DFT results

PBE+D3 run on trigonal BaSi2 [P-3m1], +3% shear strain between [11-20] and [0001] (remark: without LO-TO splitting) finished: highest phonon wavenumber at q = 0 (without LO–TO splitting) = 408 1/cm [experimental value: BaSi2 (orthorhombic, Pnma): highest zone-centre phonon = 486 cm⁻¹ (film, Raman microscopy)]